| crystal | space group | system | functional | remark | result | experiment |
|---|---|---|---|---|---|---|
| Pb2ZrHfO6 | Amm2 | - | r2SCAN | doubtful | hole mass (harmonic mean over directions) 0.581 m_e | - |
| CSi3 | R3 | - | LDA | - | calculated smallest direct gap 0.881 eV | - |
| Cu2AgF3 | P-3m1 | - | PBE+U | - | largest spin moment on one atom 0.117 μB | - |
| zincite (ZnO) | - | - | LDA | - | energy relative to the P42/mnm structure -36.41 meV/atom | - |
| alpha-Ti | P63/mmc, #194 | - | revTPSS | - | density of states within about 0.2 eV of the Fermi level 1.021 states/eV per atom; mean Fermi velocity 2.860 10⁵ m/s | - |
| hafnium zirconium titanium oxide HfZr2TiO8 | P-42m, #111 | at 7.5 GPa | r²SCAN0 | - | calculated smallest direct gap 6.293 eV | - |
| titanium tungsten germanide TiWGe | P-62m, #189 | +1% biaxial strain in the (11-20) plane, other dimensions held | optB88-vdW | - | calculated band gap 0.0 eV | - |
| Pb2SnTiO6 | P4/mmm | - | LDA | - | mean electron effective mass 0.71 electron masses | - |
| Ni-Ag-Al compound Ni3Ag3Al2 | Pmm2, #25 | +2% biaxial strain in the (001) plane | PBEsol | - | density of states within about 0.2 eV of the Fermi level 0.601 states/eV per atom | - |
| Sc4AlN5 | R-3m | - | MACE-MPA-0+D3(BJ) (machine-learned potential) | - | shear modulus (Hill average) 162.9 GPa; Young's modulus (Hill average) 393.5 GPa; elastic constant C11 450.7 GPa; elastic constant C12 125.2 GPa; elastic constant C13 96.74 GPa; elastic constant C33 479.0 GPa | - |
| Al3AsSb2 | P-4m2 | - | PBE | - | formation energy -0.2 eV per atom | - |
| barium calcium tungsten oxide Ba2CaWO6 | I4/m, #87 | - | HSE06@PBE | - | calculated smallest direct gap 4.779 eV | optical gap = 3.6 eV (at room temperature, from the onset of optical absorption) |
| lanthanum yttrium aluminum oxide LaYAl2O6 | Fm-3m, #225 | - | PW91 | - | calculated band gap 3.2 eV | - |
| alpha-AlPO4 | - | -0.8% biaxial strain in the (0001) plane | CHGNet 0.3.0+D3(BJ) (machine-learned potential) | - | volume 13 Å³ per atom | unstrained AlPO4 (P3221): volume = 12.88 Å³/atom (298 K, diffraction) |
| lead strontium hafnium oxide PbSrHf2O6 | Amm2, #38 | - | PBEsol | doubtful: it includes the strain energy of another functional's geometry | formation energy -3.0 eV per atom | - |
| LaFeO3 | Pnma | +0.75% biaxial strain in the (010) plane | PBEsol | - | density of states within about 0.4 eV of the Fermi level 0.539 states/eV per atom; spin polarisation near the Fermi level -61.42 %; largest spin moment on one atom 2.572 μB; mean in-plane stress, positive in tension 2.399 GPa | unstrained LaFeO3 (Pnma): ordered moment = 4.6 μB (for Fe) |
| Ga7P4Sb3 | Cm, #8 | Cm order with 57% unlike pairs | PBE+D4 | doubtful: it includes the strain energy of another functional's geometry | energy relative to the Cm order with 52% unlike pairs -7.646 meV/atom | - |
| lithium calcium aluminum phosphide LiCaAlP2 | Pmmm, #47 | -0.75% biaxial strain in the (001) plane | PBE | - | calculated band gap 0.0 eV | - |
| ZnMnSb2 | P4/nmm | - | PET-OMat-S (machine-learned potential) | not the ground state; without LO-TO splitting | highest zone-center phonon frequency 202 cm⁻¹ | - |
| Ta5As6 | P63/mcm | - | PBE | - | volume 19 Å³ per atom | - |
| lutetium iron cobalt carbide Lu2FeCoC2 | Pmmm, #47 | +2.4% biaxial strain in the (100) plane | PBEsol | - | lattice constant a 3.518 Å; lattice constant b 3.690 Å; lattice constant c 6.655 Å; density 9.394 g/cm³; mean distance to the nearest neighbour 2.012 Å; shortest distance from Fe to its first shell of neighbours 1.845 Å | - |
| rubidium scandium silver chloride Rb2ScAgCl6 | P4/mmm, #123 | - | HSEsol | - | calculated smallest direct gap 3.682 eV | - |
| tin tungsten oxide SnWO5 | I4mm, #107 | - | LDA | - | formation energy -2.0 eV per atom | - |
| CuTe2I | - | free-standing 2D crystal | PBE+D3(BJ) | - | electron affinity 4.1 eV | - |